Computed values

## FeSi-type RhSn, +0.5% uniaxial strain along [110]
LDA results
elastic strain energy: 0.204 meV per atom
uniaxial stress σ (positive in tension): 0.855 GPa

## Ir-Ni-Cu-Al compound IrNi$_{5}$Cu$_{2}$Al$_{8}$ in Cmmm
SevenNet-l3i5 (machine-learned potential) results
incompressibility: 157 GPa

## tin platinum sulfide SnPt$_{2}$S$_{6}$ in P$\bar{3}$1m, -2% biaxial strain in the (0001) plane
SevenNet-l3i5+D3(BJ) (machine-learned potential) results
elastic strain energy: 7.469 meV per atom
avg. in-plane stress (+ = tension): -3.121 GPa

## NaBiSn2O6 in C2/m
PBE results
cell parameter a: 11.27 Å
lattice constant b: 5.725 Å
length of lattice vector c: 5.734 Å
density: 5.490 g/cm^3
mean nearest-neighbour (NN) spacing: 2.075 Å
conventional unit-cell parameter β: 112.5 °

## barium calcium antimonide BaCa$_{2}$Sb$_{2}$ in P$\bar{3}$m1
GW (G₀W₀@PBE) results
computed E$_{gap}$: 1.83 eV

## Li2HN in R3m
r2SCAN results
computed min. direct gap: 3.227 eV

## BeAl2O4 in Pnma, +3.38% shear strain between [001] and [100]
PBE results
orientationally averaged effective hole mass (harmonic average): 1.143 m_e
elastic strain energy: 4.139 meV per atom
shear stress: 4.674 GPa

## zirconium tin sulfide ZrSnS$_{4}$ in P3m1, on the lattice of TiSnS4
PBE+D3(BJ) results
computed min. direct gap: 1.311 eV

## In$_{7}$P$_{5}$As$_{2}$ in R3m, +0.5% biaxial strain in the (0001) plane
PBE results
strain perpendicular to the (0001) plane: -0.277 %

## calcium aluminum hafnium oxide CaAl$_{2}$HfO$_{6}$ in P4/mmm
revPBE results
orientationally averaged effective hole mass (harmonic average): 0.850 m_e

## wurtzite ZnO in P6$_{3}$mc, +2% uniaxial strain along [0001]
revPBE+D3(BJ) results
volume per atom: 12.3 Å³ per atom
experimental value: unstrained ZnO (P63mc): volume = 11.80 Å³/atom (diffraction)

## ScInN2 in R-3m
HSE06 results
computed min. direct gap: 3.502 eV